[r²SCAN] Nb11Ni (Immm) (remark: without LO-TO splitting): highest optical phonon frequency at Γ = 238 cm^-1
[SevenNet-l3i5 (machine-learned potential)] ZnPtSr (P6₃/mmc), on the lattice of BaPtZn: minimum optical phonon frequency ω_min at the Γ point (imaginary modes negative) = 33.97 cm^-1
[HSE] Ti2Fe (Cmcm): formation enthalpy = 0.1 eV/atom
[PBEsol+DMFT] C54 TiGe2 (Fddd): largest lasting magnetic moment of any d shell in the paramagnetic regime = 0.089 Bohr magnetons, largest instantaneous d-shell magnetic moment = 1.637 Bohr magnetons, quasiparticle mass enhancement 1/Z = 1.115
[r²SCAN] TiRbKF₄Cl₂ (Cm): average volume per atom = 20 Å3/atom
[PBEsol+D3(BJ)] Ga₄Zn₂InMgBa₂ (C222) (remark: doubtful): electronic DOS in a window of about ±0.2 eV centered on the Fermi energy = 0.422 states/eV per atom
[r²SCAN] Ca2InGaN2 (P4mm), at 9 GPa: minimum optical phonon frequency ω_min at the Γ point (imaginary modes negative) = 120.5 cm^-1
[r²SCAN] ZnCaO₂ (Pnma): density = 4.801 g/cm³, mean nearest-neighbour distance = 2.067 Å, unit cell dimension a = 5.579 Å, b lattice parameter = 3.184 Å, unit cell dimension c = 10.71 Å, mean Ca-site bond distance (CN = 7) = 2.437 Å
[SevenNet-0 (machine-learned potential)] Ba₂SH₂ (P-3m1), at 4.5 GPa: average volume per atom = 23 Å3/atom
[GGA-PBEsol] ordered Cu₂Sn₀.₅Ge₀.₅S₃ (Cm): min. S–1NN distance = 2.248 Å, largest S–ligand distance in the first coordination shell = 2.522 Å
[PET-MAD-S 1.6 (machine-learned potential)] copper germanium sulphide (Imm2): average κL at 300 K = 5.978 W/m-K, isotopically pure lattice thermal conductivity κ_pure at 300 K, averaged over x, y and z = 6.031 W/m-K; vs experiment: Cu2GeS3 (high-temperature modification, F-43m): thermal conductivity 1.2 W/(m K) (sample with excess S)
[TPSS] hcp Ag (P63/mmc), +0.75% shear strain between [11-20] and [0001]: calculated bandgap energy = 0.0 eV; vs experiment: unstrained Ag (Fm-3m): band gap 0 eV (a metal, no gap)
[MACE-MPA-0 (machine-learned potential)] NiVCaAs₂ (I-4m2): Hill shear modulus = 22.09 GPa, Young's modulus E in the Hill approximation = 58.77 GPa, elastic tensor component C11 = 108.6 GPa, elastic tensor component C12 = 56.42 GPa, elastic tensor component C13 = 43.01 GPa, elastic tensor component C33 = 56.58 GPa
[HSE] AuCoBa₂N (P4/mmm): bulk elastic modulus = 64 GPa
[HSE] gold, -3% uniaxial strain along [001]: electronic DOS in a window of about ±0.2 eV centered on the Fermi energy = 0.234 states/eV per atom, mean Fermi speed = 16.38 10⁵ m/s, energy relative to the unstrained structure = 2.126 meV/atom, σ (uniaxial, tension positive) = -1.204 GPa
[r²SCAN] ordered In₀.₂Ga₀.₂Al₀.₆As (Imm2), on the lattice of InGaAl3P5 (remark: without LO-TO splitting): highest optical phonon frequency at Γ = 427 cm^-1
[AM05] Al₂Si₂S₅O (Cm) (remark: doubtful: it includes the strain energy of another functional's geometry): ΔH_mix relative to AlSiO₃ (P-31m) and AlSiS₃ (P-31m) = 63.29 meV/atom
[GGA-PBEsol] Hg₃PbS₄ (I-42m): formation enthalpy = -0.2 eV/atom
[r²SCAN+SOC] Au3Al (R-3m): electronic DOS in a window of about ±0.2 eV centered on the Fermi energy = 0.266 states/eV per atom
[vdW-DF-C09] LaPtZnAl2 (I4mm): formation enthalpy = -0.8 eV/atom
[r²SCAN] CsLiMnTe2 (I-4m2), -0.8% biaxial strain in the (001) plane (remark: not the ground state): largest atomic spin magnetic moment = 4.547 Bohr magnetons, energy relative to the unstrained structure = 0.574 meV/atom, average in-plane normal stress (+ tensile, − compressive) = -0.350 GPa
[HSE] Na₃Fr₂I₂Cl₃ (Cm): ΔH_mix relative to Fr₂Na₃I₅ (C2/m) and Fr₂Na₃Cl₅ (C2/m) = 11.37 meV/atom
[HSE] IrAsTe (P2₁3): calculated bandgap energy = 1.5 eV
[GFN1-xTB (tight binding)] ordered Ge₀.₄Si₀.₆ (Imm2): average volume per atom = 23 Å3/atom